DFT (LDA) predicts that Ag4ScY3 [Im-3m] has a density of states within about 0.4 eV of the Fermi level of 0.891 states/eV per atom.
DFT-PBEsol gives YLi3As2 [P-3m1] (remark: without LO-TO splitting) a top optical phonon of 453 cm-1.
DFT-r2SCAN predicts that MnCr2Ta [F-43m] (+2.4% biaxial strain in (111), no Poisson relaxation) has a mean distance to the nearest neighbour of 2.540 Å, a shortest distance from Cr to its first shell of neighbours of 2.530 Å and a longest distance from Cr to its first shell of neighbours of 2.609 Å.
WC gives InSrP [P3m1] a computed band gap of 0.59 eV.
HSE03 predicts that CdZn2Mg3Cl6 [C2/m] (remark: doubtful: the cells may differ in a second way, such as a distortion that only some of them made, so their differences needn't come from the stated change) has a computed band gap of 0.70 eV.
DFT-PBEsol predicts that Sr4SbTe2Cl [I4/mmm] (-1.2% (100) biaxial strain) (remark: without LO-TO splitting) has a top optical phonon of 151 cm-1.
DFT-HSE06 gives MoNi5 [P-62m] (remark: without LO-TO splitting) a top optical phonon of 292 cm-1.
DFT-PBEsol gives LaCsO2 [R3m] (remark: doubtful) a hole mass (harmonic mean over directions) of 2.920 m_e.
DFT-PBEsol predicts that LiCo2Si [Fm-3m] (on the lattice of MnCo2Si) has a net moment of 0.00 μB/atom.
PET-MAD-S 1.6 (machine-learned potential) predicts that InPt5As [P4/mmm] has a volume of 16.5 Å³/atom.
DFT-r2SCAN predicts that AlGa3S4Te2 [Cm] has a hole mass (harmonic mean over directions) of 1.681 m_e, a highest zone-centre vibration of the computed cell of 439.2 cm⁻¹ and an energy of mixing from Ga2S2Te and Al2S2Te in the I41md structure of 0.558 meV/atom.
vdW-DF2 predicts that YInO3 [P63cm] has a volume of 15.1 Å³/atom. As measured, it has a volume of 13.86 Å³/atom (diffraction).
DFT-r2SCAN gives SnNiNb [F-43m] a lowest optical phonon at the zone centre (negative if imaginary) of 192.3 cm⁻¹.
HSE03 gives AlScBiLaO6 [R3] a mean electron mass of 0.45 m_e.
DFT-PBEsol predicts that moganite (SiO2) (+3% (100) biaxial strain) has a computed smallest direct gap of 5.850 eV. Experiment gives unstrained SiO2 (P42/mnm) an optical gap of 8.75 eV (single crystal, 290 K, optical absorption threshold).
DFT (LDA) predicts that Ba2OPo [P4/nmm] has a lowest optical phonon at the zone centre (negative if imaginary) of 30.91 cm⁻¹.